{"compound": "Mg2HfZrAu4", "space_group": "P4/mmm", "method": "GGA-PBEsol", "atomic volume [A^3/atom]": 18.2}
{"compound": "VRuPtAu", "space_group": "Pmmm", "system": "+1.5% (100) biaxial strain", "method": "GGA-PBEsol", "atomic volume [A^3/atom]": 14.7}
{"compound": "LaNi2Mg", "space_group": "R-3m", "method": "HSE", "atomic volume [A^3/atom]": 19.4}
{"compound": "ZrAuAg2", "space_group": "I-4m2", "method": "PET-OMAD-S (machine-learned potential)", "atomic volume [A^3/atom]": 17.8}
{"compound": "ordered In0.2Al0.8P", "space_group": "R3m", "system": "+0.5% (0001) biaxial strain", "method": "BLYP+D3(BJ)", "atomic volume [A^3/atom]": 21.7}
{"compound": "AgTaO3", "space_group": "C2/m", "system": "+0.8% biaxial strain in the (010) plane", "method": "r²SCAN", "atomic volume [A^3/atom]": 14.4, "measured": "unstrained AgTaO3 (R3c): volume 12.10 Å³/atom (diffraction)"}
{"compound": "Zr4Cr", "space_group": "R-3m", "method": "vdW-DF3-opt1", "atomic volume [A^3/atom]": 19.9}
{"compound": "ZrCo5", "space_group": "F-43m", "method": "MS1", "atomic volume [A^3/atom]": 12.7}
{"compound": "LaIr2B2N", "space_group": "I4/mmm", "system": "+0.8% strain applied along the [001] axis", "method": "HSE03", "atomic volume [A^3/atom]": 12.7}
{"compound": "Sn2TiTe6", "space_group": "C2/m", "method": "rev-vdW-DF2", "atomic volume [A^3/atom]": 31.6}
{"compound": "RuAl2", "space_group": "Fddd", "system": "+0.75% strain applied along the [010] axis", "method": "MACE-MPA-0 (machine-learned potential)", "atomic volume [A^3/atom]": 13.9}
{"compound": "Rh2Co3Ni", "space_group": "C2/m", "system": "+2% strain applied along the [001] axis", "method": "r²SCAN", "atomic volume [A^3/atom]": 12.1}
{"compound": "TiIr4", "space_group": "I4/m", "method": "r²SCAN", "atomic volume [A^3/atom]": 14.4}
{"compound": "CsBe2Cl5", "space_group": "C2", "method": "r²SCAN", "atomic volume [A^3/atom]": 25.7}
{"compound": "Cs3TaS2Se2", "space_group": "Fmm2", "system": "-2% (001) biaxial strain", "method": "HSE", "atomic volume [A^3/atom]": 39.0}
{"compound": "Eu4AgAs", "space_group": "Cmmm", "method": "rVV10", "atomic volume [A^3/atom]": 31.2}
{"compound": "Ba2CaAl2As4", "space_group": "C2/m", "method": "GGA-PBEsol", "atomic volume [A^3/atom]": 26.2}
{"compound": "ordered PbS0.6Se0.4", "space_group": "R-3m", "method": "SevenNet-l3i5 (machine-learned potential)", "atomic volume [A^3/atom]": 28.3}
{"compound": "ZrNb", "space_group": "Fd-3m", "method": "DFT-LDA", "atomic volume [A^3/atom]": 19.0}
{"compound": "Cu3Sn", "space_group": "Pm-3m", "method": "r²SCAN", "atomic volume [A^3/atom]": 14.0, "measured": "Cu3Sn (Cmcm): volume 14.27 Å³/atom (293 K, diffraction)"}
{"compound": "AlB2-type TaB2", "space_group": "P6/mmm", "system": "-1.2% biaxial strain in the (10-10) plane", "method": "SCAN", "atomic volume [A^3/atom]": 8.9, "measured": "unstrained TaB2 (P6/mmm): volume 8.93 Å³/atom (diffraction)"}
{"compound": "BSi2As", "space_group": "I-42d", "system": "-0.5% biaxial strain in the (100) plane", "method": "HSE", "atomic volume [A^3/atom]": 16.0}
{"compound": "HfNbAsP", "space_group": "P63mc", "method": "PET-OMat-S (machine-learned potential)", "atomic volume [A^3/atom]": 18.1}
{"compound": "ordered Sn0.25Si0.25Ge0.5", "space_group": "Pmn21", "method": "GGA-PBEsol", "atomic volume [A^3/atom]": 24.8}